- (112̄0) SnPbSTe surface [R3m], 11.0 Å film: PBE mean nearest-neighbor separation 2.766 Å, separation of the film's two opposite outermost atomic planes 8.948 Å, shortest interatomic contact 2.632 Å
- (100) η2-AlCu surface [C2/m], 6.0 Å film: PBE work function 4.2 eV
- Y2Pd2Pb [P4/mbm], (100) surface, 3.9 Å film: PET-OMAD-S (machine-learned potential) surface energy γ 1.3 J/m^2
- (110) CrFeNiCu surface [P4mm], 3.4 Å film: PBE density of states N(E) averaged over approximately E_F ± 0.2 eV 1.103 states/eV per atom, spin polarization near the Fermi level -47.40 %, largest on-site spin moment 2.798 μ_B
- (010) RuCoCuAl₃ surface [Amm2], 6.2 Å film: PBEsol (remark: doubtful: it includes the strain energy of another functional's geometry) surface energy γ 2.0 J/m^2
- Pb₃Si₂C₃ [P3m1]: rev-vdW-DF2 density of states N(E) averaged over approximately E_F ± 0.2 eV 0.197 states/eV per atom
- SbTaS₂Se₂ [P6̄m2], neutral antisite Sb on the Se sublattice (Sb_Se), 24-atom cell, from the pure elements: rev-vdW-DF2 (remark: doubtful: it includes the strain energy of another functional's geometry) formation energy 1.3 eV
- zinc-blende BP [F-43m], (110) surface, 14.4 Å film: HSE06 theoretical minimum direct band gap 2.159 eV; vs observed: BP (F-43m): smallest direct gap 4.25 eV (film, photo- and electroreflectance)
- In2NAs [Pmn21], (100) surface, 3.9 Å film: HSE06 theoretical minimum direct band gap 2.444 eV
- Si₅Ge₃Sn₂ [Imm2]: PBEsol cell parameter a 4.036 Å, lattice constant b 4.043 Å, lattice parameter c 28.70 Å, mass per unit volume 4.224 g/cm³, mean nearest-neighbor separation 2.441 Å, mean interatomic distance between germanium and its 4 nearest neighbouring atoms 2.467 Å
- YSc₂In₂N₅ [C2/m], neutral antisite Sc on the In sublattice (Sc_In), 30-atom cell, from the pure elements: PBE (remark: doubtful: it includes the strain energy of another functional's geometry) formation energy -4.4 eV
- osbornite (TiN), (110) facet, 8.9 Å film: revPBE (remark: doubtful: it includes the strain energy of another functional's geometry) surface energy γ 2.4 J/m^2
- bcc Fe [Im-3m], (001) surface, 7.1 Å film: LDA density of states N(E) averaged over approximately E_F ± 0.2 eV 1.319 states/eV per atom, spin polarization near the Fermi level -29.31 %, largest on-site spin moment 2.846 μ_B
- Zn₃STe₂ [Cm]: PBE shortest interatomic contact 2.373 Å
- Mg6CdHgF16 [C2/m]: PBEsol electron band mass 0.90 m_0
- CoZn [P6/mmm], (10-10) surface, 7.1 Å film: PET-OMat-S (machine-learned potential) surface energy γ 1.3 J/m^2